When IrSb3 (Im-3) is measured, the longitudinal speed of sound is 4675 m/s (skutterudite, 298 K, ultrasonic), the transverse speed of sound is 2717 m/s (skutterudite, 298 K, ultrasonic) and the Debye temperature is 303 K (skutterudite). SCAN gives skutterudite IrSb$_{3}$ a sound velocity, longitudinal of 4.71 km/s, a v$_{T}$ of 2.74 km/s and a characteristic Debye temperature Θ of 309 K.
In experiments on CdO (Fm-3m), the volume is 12.95 Å³/atom (diffraction). revTPSS gives CdO (space group Fm-3m) a volume of 13.1 Å3/atom.
DFT-r2SCAN predicts that trigonal Br2 Mn1 (space group P$\bar{3}$m1) has a volume of 28.2 Å3/atom.
As measured, CuF2 (P21/c) has an ordered moment of 0.75 μB (for Cu, at 1.9 K, by neutron diffraction, on a powder). r2SCAN+rVV10 gives monoclinic CuF$_{2}$ (space group P2$_{1}$/c) a Cu spin magnetic moment m$_{s}$ of 0.74 μB.